## Tl6SI4 in P4/mnc
BLYP results
remark: it relaxed far from the starting structure
a-axis lattice constant: 10.355 angstrom
c: 10.360 angstrom
experiment: a = 9.176, c = 9.588 Å (293 K, diffraction)

## jeppeite (potassium hexatitanate) in C2/m
revPBE results
a-axis lattice constant: 15.985 angstrom
length of lattice vector b: 3.836 angstrom
c: 9.304 angstrom
lattice parameter β: 100.70 deg

## Dy2O3 in Ia-3
revTPSS results
a-axis lattice constant: 10.610 angstrom
experiment: a = 10.65 Å (D5_3 (bixbyite type), diffraction)

## stannite-type CZTSe
PBE results
a-axis lattice constant: 5.761 angstrom
c: 11.532 angstrom
experiment: a = 5.688, c = 11.338 Å (diffraction)